crystal & symmetry & theory & result \\
\hline
Ga7La8SbO24 & P-1 & HSE & atomic volume 12.4 A^3/atom \\
LaTlP2S6 & P21/c & an estimate of Ce³⁺'s light (r²SCAN+U ΔSCF and a learned potential's force constants) & estimated Ce³⁺ Stokes shift 0.21 eV; estimated bandwidth of each component of the Ce³⁺ emission doublet at 300 K 179 meV \\